Simulation summary

Pb2ZrSnO6 (P4mm), on the lattice of Pb2ZrTiO6
functional: HSE06 hybrid DFT
calculated minimum direct band gap: 4.059 eV

TiPtSi (#62)
functional: DFT (PBE)
volume per atom: 15.0 Å³/atom

RbFeTe2 (C2/c), +0.75% biaxial strain in the (100) plane
functional: r2SCAN meta-GGA
largest local spin magnetic moment μ_spin: 3.326 μB

cubic perovskite PbHfO₃
functional: DFT (PBE)
ρ: 10.06 g/cm³
mean nearest-neighbour distance: 2.248 Å
a-axis length: 4.153 Å
mean distance d_avg of the 6 nearest atoms from the Hf site: 2.076 Å

ferroelectric orthorhombic HfO₂, uniaxially strained by +1.6% along [100]
functional: HSE06@PBE
calculated minimum direct band gap: 6.495 eV
experiment: unstrained HfO2 (phase not stated): smallest direct gap 5.9 eV

PbTiO₃ (#160)
functional: DFT (PBEsol)
a-axis length: 5.561 Å
cell length c: 6.897 Å
ρ: 8.175 g/cm³
mean nearest-neighbour distance: 1.996 Å
shortest Pb–X distance (X any atom): 2.508 Å
experiment: PbTiO3 (macedonite, tetragonal perovskite, P4mm): density 7.82 g/cm³

YGaN2 (P3m1)
functional: SCAN
remark: doubtful: it includes the strain energy of another functional's geometry
formation enthalpy: -0.97 eV atom⁻¹

Ge₁₁Sn (#156)
functional: MACE-MPA-0 (machine-learned potential)
VRH shear modulus G: 36.50 GPa
E_Hill: 93.15 GPa
elastic tensor component C11: 123.2 GPa
elastic tensor component C12: 44.68 GPa
elastic tensor component C13: 38.82 GPa
elastic tensor component C33: 133.0 GPa

Ge₂SSe (#166)
functional: PET-OMat-S (machine-learned potential)
VRH shear modulus G: 33.91 GPa
E_Hill: 85.01 GPa
elastic tensor component C11: 102.0 GPa
elastic tensor component C12: 28.84 GPa
elastic tensor component C13: 43.25 GPa
elastic tensor component C33: 82.95 GPa

skutterudite CoP₃, biaxial ε∥ = +1.5%, (111) plane
functional: DFT (PBE)
remark: doubtful
electronic density of states near the Fermi level (within about 0.4 eV): 0.053 states/eV per atom

LaY (P3m1), +2.25% shear strain between [1-100] and [11-20]
functional: r2SCAN meta-GGA
remark: doubtful
average electron speed at the Fermi level: 2.309 10⁵ m/s

Li₂CO₃ (#12)
functional: PBE+D4
remark: doubtful
direction-averaged hole mass mh (harmonic mean): 2.382 m_e

ScAlN₂ (#166), uniaxially strained by +3% along [112̄0]
functional: r2SCAN meta-GGA
remark: doubtful
average electron effective mass: 0.40 m_e

FeCo2Pt (P2/m)
functional: DFT (PBEsol)
mean distance d_avg of the 12 nearest atoms from the Pt site: 2.578 Å

GeHf₂O₆ (#5), biaxial ε∥ = +3.6%, (100) plane
functional: SevenNet-l3i5 (machine-learned potential)
volume per atom: 22.5 Å³/atom

Pb3HfNb2O9 (Cmmm), -1.2% biaxial strain in the (001) plane
functional: DFT (PBEsol)
volume per atom: 13.2 Å³/atom

Ho6Mn6CoAl16 (Fm-3m)
functional: DFT (PBE)
a-axis length: 12.59 Å

SnSi₃C₄ (#156), biaxial ε∥ = +1.5%, (0001) plane
functional: GW (G0W0 from PBE)
calculated Eg: 1.90 eV

InTaSe4 (P-6m2), at 2 GPa
functional: optB88-vdW
electronic density of states near the Fermi level (within about 0.2 eV): 0.828 states/eV per atom

LaCl3 (Fm-3m)
functional: SCAN
calculated Eg: 3.03 eV
experiment: LaCl3 (P63/m): band gap 7.0 eV

GeSi₄C₅ (#8), uniaxially strained by +1.5% along [010]
functional: GFN1-xTB (tight binding)
strain energy per atom: 2.640 meV per atom
axial stress under uniaxial loading (tensile positive): 4.939 GPa

Sc₃AlN₄ (#215), uniaxially strained by +1.5% along [110]
functional: r2SCAN meta-GGA
average electron effective mass: 0.48 m_e

HfZrNb₂Si₄ (#47)
functional: DFT (PBE)
electronic density of states near the Fermi level (within about 0.2 eV): 0.498 states/eV per atom

Pt2SSe3, sheet, +2.4% biaxial strain in its plane
functional: PET-OMat-S (machine-learned potential)
strain energy per atom: 11.62 meV per atom
mean in-plane 2D stress (positive = tensile): 1.881 N/m

NbSiC₂ (#156)
functional: DFT-LDA
electronic density of states near the Fermi level (within about 0.2 eV): 0.247 states/eV per atom

Ge2NbAsTe5 (P3m1)
functional: rev-vdW-DF2
volume per atom: 26.8 Å³/atom

AlGa₂P₃ (#9)
functional: GFN1-xTB (tight binding)
remark: without LO-TO splitting
maximum zone-center phonon frequency (no LO-TO splitting): 386 cm^-1

TiPtS₄ (#10)
functional: PBE+D3(BJ)
remark: without LO-TO splitting
maximum zone-center phonon frequency (no LO-TO splitting): 342 cm^-1

Al3NAs2 (I-4m2)
functional: DFT (PBEsol)
VRH shear modulus G: 46.50 GPa
E_Hill: 119.9 GPa
elastic tensor component C11: 178.9 GPa
elastic tensor component C12: 56.21 GPa
elastic tensor component C13: 72.89 GPa

L12 MnPt₃, at 12 GPa
functional: DFT (PBEsol)
net magnetic moment μ: 1.03 Bohr magnetons per atom
experiment: MnPt3 (Pm-3m) at ambient pressure: saturation moment per atom 1.01 μB

P2-NaCoO₂ (#194)
functional: MACE-MPA-0 (machine-learned potential)
total-energy difference E − E_R3̄m: 0.37 meV per atom

Sn₄S₅Se₃ (#156), biaxial ε∥ = +3%, (0001) plane
functional: HSE03
remark: doubtful: the step to a band edge, which was taken from another method's bands, may not hold here
calculated Eg: 1.00 eV
experiment: unstrained SnS1.25Se0.75 (alloy, P-3m1): optical gap 1.71 eV (300 K, piezoreflectance)